Computed values

Compound	Space group	Case	experimental value	Method	Remark	top zone-centre optical mode [cm^-1]
1T-NbTe2	-	[11-20] axis strained uniaxially by +2.25%	unstrained NbTe2 (monoclinic distorted 1T, C2/m): highest zone-centre phonon = 254.1 cm⁻¹ (Raman spectroscopy)	HSE06+D3(BJ)	without LO-TO splitting	280
ZrTi2Pt3Si3	P3m1, trigonal	-	-	HSE06 hybrid DFT	without LO-TO splitting	345
Pt2AgAu5	I4/mmm, tetragonal	[110] axis strained uniaxially by -2%	-	PET-OMAD-S (machine-learned potential)	without LO-TO splitting	179
CuTl3P2Te2	P-4m2	-	-	DFT (PBEsol)	without LO-TO splitting	272
tetragonal Pt2Si	-	[110], [001] shear strain component = +5.4%	-	HSE06 hybrid DFT	without LO-TO splitting	363
Mg2HgZn5S8	P3m1	-	-	r2SCAN meta-GGA	without LO-TO splitting	419
ordered Hf0.25Zr0.75O2	C222, orthorhombic	-	-	DFT (PBEsol)	without LO-TO splitting	785
In2Ga2AsSbP2	Pm, monoclinic	-	-	HSE06 hybrid DFT	without LO-TO splitting	358
Hf3Rh6Zn2Ga	Immm	at 5 GPa	-	PET-OMAD-S (machine-learned potential)	without LO-TO splitting	213
TiIrFeGe	I-4m2, tetragonal	-	-	r2SCAN meta-GGA	without LO-TO splitting	280
AlBN2	P3m1, trigonal	+1% (0001) biaxial strain	-	r2SCAN meta-GGA	without LO-TO splitting	1022
Nb2SnSSe5	P3m1, trigonal	-	-	r²SCAN+D3(BJ)	without LO-TO splitting	348